Calculations on Ac2MgGeO6 (space group R32) with HSE06 yield a cell volume per atom of 12.2 Å3/atom.
Calculations on ErRh2Si3 (space group P6/mmm) with PBEsol yield a cell volume per atom of 15.4 Å3/atom.
Calculations on KNdTe2 (space group R-3m) with r²SCAN yield a cell volume per atom of 37.8 Å3/atom. In experiments on it, the volume is 36.97 Å³/atom (diffraction).
With HSE06, we obtain for Ho21Ga40Sb2 (space group P-1) a cell volume per atom of 20.9 Å3/atom.
Calculations on TlNiTi2S6 (space group P-31m) with r²SCAN yield a cell volume per atom of 23.9 Å3/atom.
With r²SCAN, we obtain for FeNi8Ga3 (space group P4/mmm) a cell volume per atom of 11.2 Å3/atom.
With HSE06, we obtain for Cu2GaAlO4 (space group Pbcn) a cell volume per atom of 10.5 Å3/atom.
Calculations on Mg2HgZnO4 (space group Pmn21) with HSE06 yield a cell volume per atom of 13.1 Å3/atom.
With r²SCAN, we obtain for cubic dizirconium carbide a cell volume per atom of 17.5 Å3/atom.
Calculations on Hf7Zr8WO32 (space group I-42m) with r²SCAN yield a cell volume per atom of 11.1 Å3/atom.
With r²SCAN, we obtain for Co3Si (space group Fm-3m) a cell volume per atom of 10.6 Å3/atom.
With r²SCAN, we obtain for pyrochlore calcium pyrotantalate a cell volume per atom of 12.9 Å3/atom. As measured, it has a volume of 12.67 Å³/atom (diffraction).
With r²SCAN, we obtain for Ni3W7O20 (space group C2/m) a cell volume per atom of 10.7 Å3/atom.
Calculations on Cs2CuAu2 (space group Cmce) with r2SCAN+rVV10 yield a cell volume per atom of 29.5 Å3/atom.
With r²SCAN, we obtain for V2MoC3 (space group C2/m) a cell volume per atom of 9.4 Å3/atom.
With r²SCAN, we obtain for TlYO2 (space group R-3m) a cell volume per atom of 16.9 Å3/atom.